DFT results

crystal  space group  system  functional  remark  calculated band gap E_g [eV]  observed
Sc7Co2Se2  Imm2  -  PBEsol+DMFT  -  0.0  -
delafossite ScCuO2  R-3m  -  HISS  -  4.3  optical gap = 3.88 eV (3-layer polytype, powder, UV-vis absorption spectra)
(110) NiAu4Ag surface  P4/mmm  8.1 Å slab  HSE  -  0.0  -
HfZrV2S8  C2/m  atomically thin sheet, 2-layer-thick film  rVV10  doubtful: the cells may differ in a second way, such as a distortion that only some of them made, so their differences needn't come from the stated change  0.0  -
TaVGe  Imma  -  HSE  -  0.0  -
(100) Hf2CN surface  P4/nmm  8.0 Å slab  HSE03+SOC  -  0.0  -
(110) CuInSn surface  F-43m  13.4 Å slab  LDA  -  0.0  -
(11-20) PtPdAgB surface  R3m  9.2 Å slab  HSE  -  0.0  -
Ti6Ni2N  C2/m  -  HISS  -  0.0  -
Y3ScAl2In2N8  P2/m  -  GGA-PBEsol  -  1.4  -
(110) Rb2NaRhF6 surface  Fm-3m  9.0 Å slab  HISS  -  5.3  -
(10-11) hexagonal La2O3 surface  -  11.8 Å slab  mTASK  doubtful  1.6  bulk La2O3 (P-3m1): band gap = 6.0 eV (approximate)
(110) Mg2NbIr surface  F-43m  9.0 Å slab  r²SCAN+rVV10  -  0.0  -
(100) TiVAl2 surface  I4/mmm  9.6 Å slab  r²SCAN  -  0.0  -
(100) IrGe surface  Pnma  11.1 Å slab  GGA-PBEsol  -  0.0  bulk IrGe (Pnma): band gap = 0 eV (a metal, no gap)
(100) Fe8Pt surface  I4/mmm  4.3 Å slab  HSE  -  0.0  -
(11-20) SrLaPt2P2 surface  P-3m1  4.1 Å slab  HSE  -  0.0  -
HfPt2Cu  I4/mmm  -  WC  -  0.0  -
SrRuGe3  I4mm  -  HSE  -  0.0  -
SnAu2SbBi2  Cm  -  optB88-vdW  -  0.0  -
TiHfZr7  P-6m2  -  HSE  -  0.0  -
Mg3Se2Te  Cc  (010) surface, 13.0 Å film  HSE  -  3.4  -
BeIn2SiN4  I-42m  -  HSE  -  2.6  -
La2Ir2Al2Ga  C2/m  -  HSE  -  0.0  -